Calculated properties

Experiment gives unstrained YNi4B (P6/mmm) a band gap of 0 eV (a metal, no gap). hexagonal YNi4B (space group P6/mmm) (+3% uniaxial deformation along [11-20]) was studied in r²SCAN, where its calculated Eg equals 0.00 eV.